DFT results

formula & space group & functional & result & observed \\
\hline
WRh & P4/mmm & DFT (PBEsol) & bulk resistivity at room temperature 6.8 uOhm cm & - \\
CrCoPt2 & P4/mmm & MS-PBEl & V/N 13.6 Å^3/atom & volume = 13.66 Å³/atom (diffraction) \\